[PET-OMAD-S (machine-learned potential)] TiMo₂C₃ (I4/mmm, no. 139): elastic constant C44 = 116.0 GPa, Poisson's ratio (Hill average) = 0.281, longitudinal speed of sound in a polycrystal = 8.083 km/s, transverse speed of sound in a polycrystal = 4.463 km/s, elastic Debye temperature = 686.2 K
[HSE12s] HgCu₂GeS₃Te (Cm, no. 8): calculated band gap = 1.1 eV
[MACE-MPA-0 (machine-learned potential)] ZnCuY₂As₂O₂ (P4̄m2, no. 115) (remark: without LO-TO splitting): highest zone-center phonon = 468 cm⁻¹
[SevenNet-l3i5 (machine-learned potential)] L10 PtCo (P4/mmm, no. 123): lowest optical phonon at the zone centre (negative if imaginary) = 133.2 cm⁻¹
[PET-OMat-S (machine-learned potential)] Zr2PdAu (Fm-3m): elastic constant C11 = 119.4 GPa, elastic constant C12 = 139.3 GPa, elastic constant C44 = 29.79 GPa
[HSE06] ordered In₀.₂Al₀.₈Sb (Imm2, no. 44), biaxially strained by +3% in the (001) plane, cell otherwise fixed: calculated smallest direct gap = 1.228 eV
[LDA] CuCd₄ (I4/mmm, no. 139), in the unit cell of Au₄Cu: density of states within about 0.2 eV of the Fermi level = 0.319 states/eV per atom
[HSE06] Be₂MgAs₂ (P3̄m1, no. 164): calculated smallest direct gap = 3.159 eV
[r²SCAN] Ag₅Ge (Amm2, no. 38): density of states within about 0.4 eV of the Fermi level = 0.320 states/eV per atom, highest zone-centre vibration of the computed cell = 163.2 cm⁻¹
[TASK] MnPdO4 (P-1): magnetic moment = 0.0 μB per atom
[SevenNet-0 (machine-learned potential)] PdInAu (F4̄3m, no. 216) (remark: doubtful: the cell and its end members may not have kept one structure): energy of mixing from AuIn2 and AuPd2 in the Fm-3m structure = -198.0 meV/atom
[r²SCAN-L] Mo2Ta2C3 (C2/m): density of states within about 0.2 eV of the Fermi level = 0.414 states/eV per atom
[r²SCAN] body-centered tetragonal indium, uniaxially strained by +1% along [001]: resistivity from phonons at 300 K (in the basal plane) = 9.695 μΩ cm, resistivity from phonons at 300 K (along c) = 9.722 μΩ cm, electron-phonon coupling constant λ = 1.105, electrons' mean free path at 300 K = 8.052 nm; vs observed: unstrained In (I4/mmm): electron–phonon coupling constant = 0.805 (inversion of superconducting tunnelling spectra); unstrained In (body-centred tetragonal, I4/mmm): resistivity = 8.3 μΩ cm (in the basal plane, 273 K); unstrained In (tetragonal, I4/mmm): resistivity = 8 μΩ cm (single crystal, along c, 298 K)
[r²SCAN] Zn₃SiGe₂P₆ (C2, no. 5): electron effective mass = 0.19 electron masses
[PBEsol] In2S (Cmcm), -4.5% biaxial strain in the (001) plane: density of states within about 0.2 eV of the Fermi level = 0.246 states/eV per atom, energy relative to the unstrained cell = 47.96 meV/atom, mean in-plane stress, positive in tension = -8.120 GPa
[optPBE-vdW] In₂Sc₂O (R3̄m, no. 166): formation energy = -1.4 eV per atom